Calculated properties

[PBEsol] Ni2TlSe2 (101) surface [I4/mmm, No. 139], 3.7 Å slab: work function = 4.53 eV
[vdW-DF-cx] SnSTe [P3m1, No. 156], atomically thin sheet, 1L (remark: doubtful): work function = 4.89 eV
[revPBE] eta2-AlCu (100) surface, 10.9 Å slab: work function = 3.88 eV
[PBE] LiBeAs, (100) film, about 9 Å thick (on the ordered crystal's own axes), with In for the outermost Li: work function = 4.13 eV
[r2SCAN] Cr [Im-3m], (111) surface, 4.9 Å film: work function = 4.19 eV [experimental value: Cr (Im-3m): work function = 4.5 eV]
[HSEsol] PdAu, thin (11-20)-oriented layer, ~8 Å thick (remark: doubtful: this k-mesh is coarse for a metal): work function = 5.32 eV
[PBE] Ti (110) surface [Fm-3m, No. 225], 5.7 Å slab: work function = 2.65 eV [experimental value: Ti (P63/mmc): work function = 4.33 eV (clean surface in vacuum)]
[PBEsol] Nb3S4 [P63/m], (0001) surface, 8.4 Å film: work function = 4.37 eV
[PBEsol] Na2FeCdAs2 (001) surface [P-4m2, No. 115], 14.4 Å slab: work function = 2.35 eV
[PW91] TiRu2Cu [P4/mmm], (110) surface, 4.3 Å film: work function = 4.13 eV
[HSE06] MgCdZn2O4 (010) surface [Amm2, No. 38], 3.9 Å slab (remark: doubtful): work function = 5.82 eV
[LDA] NiPS3 [C2/m, No. 12], atomically thin sheet, layer count 2 (remark: not the ground state; doubtful): work function = 5.12 eV
[PBE] Mo2N (11-20) surface [R-3m, No. 166], 4.4 Å slab: work function = 3.96 eV [experimental value: Mo2N (phase not stated): work function = 5.33 eV]
[rSCAN] NiAuSn2 (10-10) surface [P-3m1, No. 164], 10.8 Å slab: work function = 4.53 eV
[r2SCAN] IrCoAl2 (110) surface [Fm-3m, No. 225], 12.4 Å slab: work function = 5.00 eV
[LDA] Ag [Fm-3m], (001) surface, 10.4 Å film: work function = 4.70 eV [experimental value: work function = 4.64 eV (fcc, single crystal, (001) face)]